Computed values

Cu1 Hf1 O5 V1 [P-1] / DFT-r2SCAN / volume: 11.1 Å³ per atom
ScOsO4 [I-4m2] / DFT-HSE06 / calculated band gap: 1.77 eV
Mg2O(SO4) [I41/amd] / r2SCAN+U+rVV10 / energy of formation: -2.34 eV per atom
As2 Hg1 Na2 Zn1 [P2_1/m] / r2SCAN+rVV10 / energy of formation: -0.42 eV per atom
Ga2 Mn1 Si3 [Cm] / DFT-r2SCAN / energy of formation: -0.02 eV per atom
Ag1 Al1 F5 [C2/c], (10-1)-oriented surface / DFT-r2SCAN / ionization potential: 8.83 eV
Te3 Zn1 Zr1 [P2_1/m] / r2SCAN+rVV10 / density: 6.04 g/cm³ / energy above competing phases: 32 meV/atom / cohesive energy: 3.85 eV/atom / states at Fermi level: 0.09 per eV per atom
zinc-blende boron phosphide / DFT-r2SCAN / shear modulus: 174 GPa / Young's modulus: 388 GPa [lab value: shear modulus = 157 GPa (polycrystal, derived from nanoindentation modulus and X-ray bulk modulus), Young's modulus = 324 GPa]